Simulation summary

Calculations on monoclinic Pb2Ti3O8 in C2/m with r²SCAN+rVV10 yield a calculated E_gap of 1.9 eV.
With r²SCAN+rVV10, we obtain for tetragonal Sr4SnTe5 in I4/mmm a calculated E_gap of 1.0 eV.
Calculations on orthorhombic Cu2InF6 in Pnnm with r²SCAN yield a calculated E_gap of 0.1 eV.
With r²SCAN+rVV10, we obtain for tetragonal Sr4GeS5 in I4 a calculated E_gap of 2.7 eV.
With r²SCAN+rVV10, we obtain for TlHg5Cl11 in C2/m a calculated E_gap of 3.0 eV.
With r²SCAN, we obtain for orthorhombic Sr2PdF6 in Cmce a calculated E_gap of 2.0 eV.
Calculations on MgZnPdO4 in Imma with r²SCAN yield a calculated E_gap of 1.1 eV.
Experiment gives CsGdZnTe3 (Cmcm) a band gap of 2.13 eV (single crystal, single-crystal optical absorption). With r²SCAN+rVV10, we obtain for orthorhombic CsGdZnTe3 in Cmcm a calculated E_gap of 1.8 eV.